First-principles data

When Ti2Fe3Al (P4/mmm) is calculated with GGA-PBEsol, the formation energy is -0.45 eV/atom.
When Mg2Sc2S3Te2 (P-3m1) is calculated with r²SCAN+D3(BJ), the formation energy is -1.44 eV/atom.
As measured, AsS (realgar (β)) has a formation enthalpy of -30.9 kJ/mol (298 K). When AsS (F-43m) is calculated with HSE06+D3(BJ) (remark: doubtful: it includes the strain energy of another functional's geometry), the formation energy is 0.67 eV/atom.
Experiment gives Cu3AsS4 (phase not stated) a formation enthalpy of -172.2 kJ/mol (298 K, EMF). We ran PET-OMAD-S (machine-learned potential) on Cu3AsS4 (Pmc21) and found that its formation energy is -0.19 eV/atom.
When C12H8Br2CuN4 (P-1) is calculated with r²SCAN+D3(BJ), the formation energy is -0.03 eV/atom.
When MgAgZn2Se4 (Ama2) is calculated with HSE, the formation energy is -0.71 eV/atom.
We ran HSE on BaAuAgGe2 (I-4m2) (remark: doubtful: it includes the strain energy of another functional's geometry) and found that its formation energy is -0.42 eV/atom.
We ran r²SCAN+D3(BJ)-ATM on C7H6IN3O4S2 (P1) and found that its formation energy is -0.33 eV/atom.
We ran PET-OMat-S (machine-learned potential) on TiNb2C2 (P4/mbm) and found that its formation energy is -0.32 eV/atom.
We ran r²SCAN on BiFe2AlO6 (P4/mmm) and found that its formation energy is -1.15 eV/atom.
We ran PET-OMat-S (machine-learned potential) on AgIn2AsSe2 (I-4m2) and found that its formation energy is -0.36 eV/atom.
We ran revTPSS on Ni5Cu4In2Sb (P3m1) (remark: doubtful: it includes the strain energy of another functional's geometry) and found that its formation energy is 0.01 eV/atom.
We ran r²SCAN on Tl2FeSe2 (Ibam) (remark: not the ground state) and found that its formation energy is -0.41 eV/atom.
We ran HSE on Au2NiSn (P4/mmm) and found that its formation energy is 0.08 eV/atom.
Measurements on PtAl2 (Fm-3m) find a formation enthalpy of -252 kJ/mol (quoted from the de Boer and Pretorius compilations). We ran HSE on PtAl2 (I4/mmm) (remark: doubtful: it includes the strain energy of another functional's geometry) and found that its formation energy is -0.85 eV/atom.
When AgPd5Cd2 (I4/mmm) is calculated with GGA-PBEsol, the formation energy is -0.25 eV/atom.
When CuGeAsSe (R3m) is calculated with MACE-MPA-0 (machine-learned potential), the formation energy is -0.19 eV/atom.
When In2SnGeSe4 (P2/m) is calculated with GGA-PBEsol, the formation energy is -0.36 eV/atom.
We ran r²SCAN on HfAgZn2 (Fm-3m) and found that its formation energy is -0.07 eV/atom.
We ran LDA on CO2 (Pnma) (remark: doubtful: it includes the strain energy of another functional's geometry) and found that its formation energy is -1.40 eV/atom.
When La4Au3Zn (Pmm2) is calculated with HSE, the formation energy is -0.70 eV/atom.
We ran GGA-PBEsol on CoPtSn8 (C222) and found that its formation energy is -0.22 eV/atom.
We ran SOGGA11 on Ca2PdH4 (I4/mmm) and found that its formation energy is -0.38 eV/atom.
We ran SCAN+rVV10 on BaGa2GeO6 (R-3) and found that its formation energy is -2.33 eV/atom.
When RbTlSc2Te4 (P-6m2) is calculated with SevenNet-0 (machine-learned potential), the formation energy is -1.13 eV/atom.
We ran rSCAN on Ba2SOCl2 (C2) (remark: doubtful: it includes the strain energy of another functional's geometry) and found that its formation energy is -2.38 eV/atom.
We ran r²SCAN+rVV10 on SrNb6O16 (Amm2) and found that its formation energy is -3.01 eV/atom.
We ran LDA on Cs2ReF6 (P-3m1) (remark: doubtful: it includes the strain energy of another functional's geometry) and found that its formation energy is -2.66 eV/atom.
We ran rVV10 on SiSSe (Ima2) and found that its formation energy is -0.54 eV/atom.
We ran LDA on TiPtNi2Al4 (R3m) (remark: doubtful: it includes the strain energy of another functional's geometry) and found that its formation energy is -0.64 eV/atom.
We ran r²SCAN+rVV10 on Hf4Ni3Au (Pm) (remark: doubtful: it includes the strain energy of another functional's geometry) and found that its formation energy is -0.48 eV/atom.
We ran PET-MAD-S 1.6 (machine-learned potential) on Au2PSe (R-3m) and found that its formation energy is 0.16 eV/atom.